| compound | symmetry | case | functional | remark | result | experiment |
|---|---|---|---|---|---|---|
| BaSiSe3 | C2/m | Al on the Si site (Al_Si), sublattice concentration 1/8 | vdW-DF-cx | doubtful: it includes the strain energy of another functional's geometry | substitution energy -0.16 eV | - |
| VP2S6 | R3 | - | sX-LDA | - | net moment 0.11 μB per atom | - |
| La8AuZn2 | C2/m | (110) surface, 10.0 Å film | r²SCAN | - | density of states within about 0.2 eV of the Fermi level 1.252 states/eV per atom | - |
| RbHgF2Br(010) surface | P2_1/m | slab thickness = 7.3 Å | HSE12s | - | ionization potential 7.47 eV | - |
| TiRuIrSn | Imm2 | - | MACE-MPA-0 (machine-learned potential) | - | volume 15.7 Å³ per atom | - |
| SrHfO3 | Cmcm | - | SOGGA11 | - | energy of formation -3.01 eV per atom | SrHfO3 (Pnma): formation enthalpy -1784 kJ/mol, or -3.697 eV/atom (298 K, Kubaschewski's thermochemical tables) |
| BaAg4As2(001) surface | P4_2/mnm | slab thickness = 10.7 Å | GGA-PBEsol | - | surface energy 0.81 J/m² | - |
| TaV2Ir3Rh3Co3 | P-1 | - | BLYP | - | calculated band gap 0.00 eV | - |